Simulation summary

Task: estimate the HSE06 result for W4Si3Ge5 [Imm2] (at 15 GPa).
Answer: volume 13.5 Å³ per atom

Q: What does PBEsol give for Ba2ZrTiN4 [P4mm] (-1.2% biaxial strain in the (001) plane)?
A: The volume is 16.5 Å³ per atom.

Task: estimate the r²SCAN result for AgY2AsTe2 [I-4m2].
Answer: volume 35.8 Å³ per atom

Task: estimate the HSE12s result for MgSc2N [R-3m].
Answer: volume 17.6 Å³ per atom

Q: What does PBEsol give for Ag2VPO6 [C2/m] (at 8 GPa)?
A: The volume is 11.0 Å³ per atom.
In experiments on Ag2VPO6 (C2/m) at ambient pressure, the volume is 12.33 Å³/atom (diffraction).

Task: estimate the PBEsol result for MgCd5S4Se2 [Cm].
Answer: volume 25.5 Å³ per atom

Q: What does r²SCAN give for SnPb3C2Ge2 [Pmm2] (+1.6% biaxial strain in the (001) plane)?
A: The volume is 24.6 Å³ per atom.

Q: What does PET-OMat-S (machine-learned potential) give for CdMgSSe [P3m1]?
A: The volume is 26.5 Å³ per atom.